TiSnO4 in I41md was studied in LDA, where its calculated band gap equals 1.6 eV.

Within HSE06, rhombohedral Ba3NiO4 (barium nickel oxide) in R-3c (under uniaxial strain of +2.4% in the [11-20] direction, other dimensions fixed) is found to have a calculated band gap of 3.5 eV.

trigonal RuCoPbO6 (ruthenium cobalt lead oxide) in P312 (external pressure of 4 GPa) was studied in PBEsol, where its calculated band gap equals 0.0 eV.

Experiment gives unstrained Ag3PS4 (Pmn21) a band gap of 2.43 eV (powder, diffuse reflectance). Ag3PS4 in Pmn21 (+0.5% biaxial strain in the (100) plane) was studied in evGW0@r2SCAN, where its calculated band gap equals 2.2 eV.

Within LDA, tetragonal B2NP in I-42d is found to have a calculated band gap of 2.3 eV.

trigonal ordered Cd0.25Hg0.25Zn0.5Se in P3m1 (external pressure of 6 GPa) was studied in DD-r2SCANH, where its calculated band gap equals 1.5 eV.

trigonal BeCd3S3Te in P3m1 was studied in HSE06, where its calculated band gap equals 0.7 eV.

Within HSE06+D3(BJ), rhombohedral ordered InSe0.75S0.25 in R3m (+0.5% [11-20] uniaxial strain) is found to have a calculated band gap of 1.2 eV.